{"formula": "MnCo8", "sg": "I4/mmm", "xc": "r²SCAN", "B_0 [GPa]": 195}
{"formula": "La2CoPdN", "sg": "P4/mmm", "xc": "r²SCAN", "B_0 [GPa]": 102}
{"formula": "C24H26Br2Si2", "sg": "P-1", "xc": "r2SCAN+rVV10", "B_0 [GPa]": 10}
{"formula": "delta′-dititanium nitride", "xc": "r²SCAN", "B_0 [GPa]": 193}
{"formula": "MnPd11", "sg": "Immm", "xc": "r²SCAN", "B_0 [GPa]": 177}
{"formula": "Hf3IrAu2Al3", "sg": "P-62m", "xc": "r²SCAN", "B_0 [GPa]": 162}
{"formula": "PdGeTe", "sg": "P213", "xc": "r²SCAN", "B_0 [GPa]": 96}
{"formula": "Pd8Cu2Ge", "sg": "C2/m", "xc": "r²SCAN", "B_0 [GPa]": 172}
{"formula": "CoO2H", "sg": "R-3m", "xc": "r2SCAN+U", "B_0 [GPa]": 235}
{"formula": "Zr4C3As", "sg": "P63/mmc", "xc": "r²SCAN", "B_0 [GPa]": 196}
{"formula": "B20 manganese monosilicide", "xc": "r²SCAN", "B_0 [GPa]": 189, "experiment": "bulk modulus = 167 GPa (X-ray diffraction in a diamond anvil cell)"}
{"formula": "Ag2SiF8", "sg": "C2/m", "xc": "r²SCAN", "B_0 [GPa]": 51}